With MACE-MPA-0 (machine-learned potential), we obtain for VRuIrSi₃ (space group Pmm2) a bulk modulus of 177 GPa.
Calculations on Si₃TeO₈ (space group C2) (cell parameters taken from TeSe₃O₈) with DFT-r2SCAN (remark: doubtful) yield a hole mass (harmonic mean over directions) of 2.355 m_e.
Calculations on TaNO₂F₆ (space group C2/m) with BEEF-vdW yield a volume of 15 Å³ per atom.
Calculations on Ca2MgPt4Ge3 (space group P-4m2) (-2% biaxial strain in the (110) plane) with r2SCAN+SOC yield a density of states within about 0.2 eV of the Fermi level of 0.461 states/eV per atom.
With mBEEF, we obtain for SnHg2STe2 (space group P-3m1) (remark: doubtful: it includes the strain energy of another functional's geometry) a formation energy of -0.1 eV per atom.
With DFT-r2SCAN, we obtain for LiAgIn2Se4 (space group Aem2) a volume of 27 Å³ per atom.
With N12, we obtain for Pd₄InSn₂Sb (space group Pmm2) a density of states within about 0.2 eV of the Fermi level of 0.392 states/eV per atom.
Calculations on Co₈Pt (space group I4/mmm) with DFT-PBEsol yield an elastic constant C13 of 195.4 GPa, an elastic constant C33 of 337.1 GPa, an elastic constant C44 of 164.8 GPa, a largest spin moment on one atom of 1.707 μB, a Poisson's ratio (Hill average) of 0.291 and a longitudinal speed of sound in a polycrystal of 5.995 km/s.
With r2SCAN+D3(BJ), we obtain for C₅H₃ClN₂O₂ (space group P1) (at 4 gigapascals) a lattice constant a of 3.406 Å, a lattice constant b of 5.564 Å, a lattice constant c of 6.739 Å, a density of 2.123 g/cm³, a mean distance to the nearest neighbour of 1.223 Å and a shortest distance from N to its first shell of neighbours of 1.224 Å. In the lab, C5H3ClN2O2 (P1) shows a = 3.76, b = 5.864, c = 7.019 Å (single crystal, 100 K, single-crystal X-ray diffraction, on the paper's own axes).
Calculations on C4H11NO2S (space group Pmn21) (+2.25% shear strain between [100] and [001]) with HSE06+D3 yield an electron effective mass of 1.02 electron masses.
Calculations on Fe2Pd3Ni (space group C2/m) with PBEsol+DMFT yield a largest lasting moment of a d shell in the paramagnet of 2.822 μB and a largest instantaneous moment of a d shell of 2.958 μB.
With DFT-r2SCAN, we obtain for ZnCN₂ (space group R3̄m) a lattice constant a of 3.240 Å, a lattice constant c of 14.03 Å, a density of 4.118 g/cm³ and a mean distance to the nearest neighbour of 1.465 Å.
Calculations on VIrRhCo (space group Pmmm) (at 2 GPa) with AM05 yield a volume of 12 Å³ per atom.
With GW (G₀W₀@HSE06), we obtain for Ag3PS4 (space group I-42m) (-3% biaxial strain in the (001) plane, other dimensions held) a computed smallest direct gap of 2.828 eV. In experiments on unstrained Ag3PS4 (Pmn21), the optical gap is 2.43 eV (at room temperature, by diffuse reflectance).
Calculations on CoAu₂In₂ (space group P3̄m1) with DFT-PBEsol yield a density of states within about 0.2 eV of the Fermi level of 1.050 states/eV per atom, a spin polarisation near the Fermi level of -71.76 % and a largest spin moment on one atom of 1.558 μB.
With HISS, we obtain for NpAsS (space group P4/nmm) (+1.5% biaxial strain in the (001) plane) a largest spin moment on one atom of 3.560 μB.
With r2SCAN-L, we obtain for RuAg₂Cu₃ (space group P3m1) (remark: doubtful: it includes the strain energy of another functional's geometry) a formation energy of 0.2 eV per atom.
With BEEF-vdW, we obtain for In₃GaP₄ (space group I4̄2m) a computed band gap of 0.6 eV. In the lab, In0.75Ga0.25P (P63mc) shows a band gap of 1.6 eV (nanostructure, 10 K, photoluminescence assigned to band-to-band emission).
With vdW-DF2, we obtain for CdI2-type HfSe₂ (uniaxial [0001] strain of -1.5%) a computed smallest direct gap of 1.390 eV. As measured, unstrained HfSe2 (1T, P-3m1) has a smallest direct gap of 2.02 eV (reflectivity).
With vdW-DF-cx, we obtain for Mo₃Ir₂Ni (space group P6̄m2) a density of states within about 0.2 eV of the Fermi level of 0.901 states/eV per atom.
Calculations on PtGeTe (space group Pca2₁) with DFT (LDA) (remark: doubtful: it includes the strain energy of another functional's geometry) yield a formation energy of -0.5 eV per atom.
With DFT-PBEsol, we obtain for TaC₂ (space group P6/mmm) (cell parameters taken from TaB₂) a computed band gap of 0.0 eV.
With DFT-PBEsol, we obtain for Zr₃Au₂In (space group P4/mmm) (uniaxial ε_[001] = +2%, ε⊥ = 0) (remark: doubtful) an energy relative to the unstrained cell of 4.509 meV/atom.
With DFT-PBEsol, we obtain for Cd₂SiTe₄ (space group I4̄2m) (cell parameters taken from Hg₂SiTe₄) a bulk modulus of 26 GPa.
Calculations on Ba₄AgP (space group P2/m) with DFT-HSE06 (remark: doubtful: it includes the strain energy of another functional's geometry) yield a formation energy of -0.5 eV per atom.
Calculations on KNi₂S₂ (space group I4/mmm) with DFT-PBEsol yield a density of states within about 0.2 eV of the Fermi level of 1.122 states/eV per atom.
Calculations on Ca2Ni6SnC (space group R-3m) (+2.4% biaxial strain in the (0001) plane) with DFT-r2SCAN yield an energy relative to the unstrained cell of 8.101 meV/atom and a mean in-plane stress, positive in tension of 3.335 GPa.
With PBEsol+SOC, we obtain for TiRu₄Ge₃ (space group Pmmm) (remark: doubtful: it includes the strain energy of another functional's geometry) a formation energy of -0.5 eV per atom.
Calculations on Fe₃In₂ (space group R3̄m) with MACE-MPA-0 (machine-learned potential) yield a bulk modulus of 84 GPa.
Calculations on Sr₄Sn₃Si (space group Pmm2) with DFT-r2SCAN yield a volume of 33 Å³ per atom.
Calculations on WS₂ (space group P6̄m2) (at 1 gigapascals) with HSE06+D3 yield a computed smallest direct gap of 2.386 eV. In the lab, WS2 (P63/mmc) at ambient pressure shows a smallest direct gap of 2.0 eV (300 K, A exciton transition energy, exciton binding not added).
Calculations on BaAg2SiO3Se (space group Cmm2) (+2% biaxial strain in the (100) plane) with DFT-HSE06 yield a lattice constant a of 7.826 Å, a lattice constant b of 9.549 Å, a lattice constant c of 8.020 Å, a density of 5.631 g/cm³, a mean distance to the nearest neighbour of 2.040 Å and a shortest distance from Ba to its first shell of neighbours of 2.623 Å.